{"compound": "InB3N4", "space_group": "Cm", "method": "HLE17", "calculated minimum direct band gap [eV]": 0.661}
{"compound": "La4Y3AlO12", "space_group": "P-1", "system": "+1.2% biaxial strain in the (100) plane", "method": "evGW@r2SCAN", "calculated minimum direct band gap [eV]": 7.957}
{"compound": "SnCl2F", "space_group": "I4/mmm", "system": "pressure: 2 GPa", "method": "hybrid DFT (HSE06)", "calculated minimum direct band gap [eV]": 2.981}
{"compound": "K2Li2HfS4", "space_group": "C2/m", "method": "SCAN", "calculated minimum direct band gap [eV]": 1.804}
{"compound": "XeC2O4F2", "space_group": "C2/m", "system": "pressure: 6 GPa", "method": "DD-RSH-CAM", "calculated minimum direct band gap [eV]": 7.067}
{"compound": "SrSnSb2O8", "space_group": "C2/m", "method": "B3PW91", "calculated minimum direct band gap [eV]": 3.666}
{"compound": "C30H12O4", "space_group": "P-1", "system": "pressure: 8 GPa", "method": "DSH", "calculated minimum direct band gap [eV]": 1.993, "measured": "C30H12O4 (P-1): optical gap 2.2 eV (film, UV-vis absorption onset)"}
{"compound": "Al2NAs", "space_group": "Pmma", "method": "MN12-SX", "calculated minimum direct band gap [eV]": 1.056}
{"compound": "SnCdSeTe", "space_group": "P6_3mc", "system": "with the lattice vectors of SnZnSeTe", "method": "AK13", "calculated minimum direct band gap [eV]": 1.339}
{"compound": "Se2S", "space_group": "P2_1", "system": "pressure: 4 GPa", "method": "HSE06+D3", "calculated minimum direct band gap [eV]": 2.099, "direction-averaged hole mass m_h (harmonic mean) [m_e]": 0.848}
{"compound": "Al7As3Bi4", "space_group": "R3m", "method": "MGGAC", "calculated minimum direct band gap [eV]": 0.796}
{"compound": "As2O3 (arsenious oxide)", "space_group": "P2_1/m", "method": "r2SCAN+D3(BJ)", "calculated minimum direct band gap [eV]": 4.100, "measured": "As2O3 (monoclinic, P21/c): band gap 4.0 eV"}
{"compound": "beta-berlinite (aluminium orthophosphate)", "method": "GW (G0W0@HSE06)", "calculated minimum direct band gap [eV]": 9.359}
{"compound": "Cs2YScSe4", "space_group": "P-3m1", "system": "with the lattice vectors of Cs2YScS4", "method": "rSCAN", "calculated minimum direct band gap [eV]": 2.527}
{"compound": "C10H7Bi3", "space_group": "P-1", "system": "with the lattice vectors of C10H7Sb3", "method": "HSE06+D3", "calculated minimum direct band gap [eV]": 1.257}
{"compound": "Ca2TeF2", "space_group": "P-3m1", "system": "-1.5% biaxial (11-20) strain at constant perpendicular cell length", "method": "AM05", "calculated minimum direct band gap [eV]": 1.744}
{"compound": "Zn4SbP3I4", "space_group": "Cm", "method": "PBEsol0", "calculated minimum direct band gap [eV]": 1.188}
{"compound": "SnClF3", "space_group": "Cmcm", "system": "pressure: 4 GPa", "method": "HSE06+D3", "calculated minimum direct band gap [eV]": 3.902}
{"compound": "B2PSb", "space_group": "I-42d", "method": "PBEsol+D3(BJ)", "calculated minimum direct band gap [eV]": 0.895}
{"compound": "Ga4TeSeS2", "space_group": "P1", "method": "rev-vdW-DF2", "calculated minimum direct band gap [eV]": 0.798}
{"compound": "Cu2GeSe3 (copper germanium selenide)", "space_group": "Cc", "system": "+1% [100] uniaxial strain, lateral dimensions fixed", "method": "hybrid DFT (HSE06)", "calculated minimum direct band gap [eV]": 0.390, "measured": "unstrained Cu2GeSe3 (Cc): band gap 0.81 eV (300 K, optical absorption edge)"}
{"compound": "tetragonal silver gallium disulfide", "system": "(100)-plane biaxial strain: +1.2%", "method": "hybrid DFT (HSE06)", "calculated minimum direct band gap [eV]": 2.242, "direction-averaged hole mass m_h (harmonic mean) [m_e]": 0.555, "median energy of optical excitations [eV]": 6.948, "measured": "unstrained AgGaS2 (chalcopyrite, I-42d): band gap 2.7 eV (298 K)"}
{"compound": "ZrTeF2", "space_group": "Pmmn", "method": "B1WC", "calculated minimum direct band gap [eV]": 1.257, "median energy of optical excitations [eV]": 4.290}
{"compound": "Sr3Sc2O6", "space_group": "I4/mmm", "system": "[100], [001] shear strain component = +6.75%", "method": "RS-DDH", "calculated minimum direct band gap [eV]": 4.781}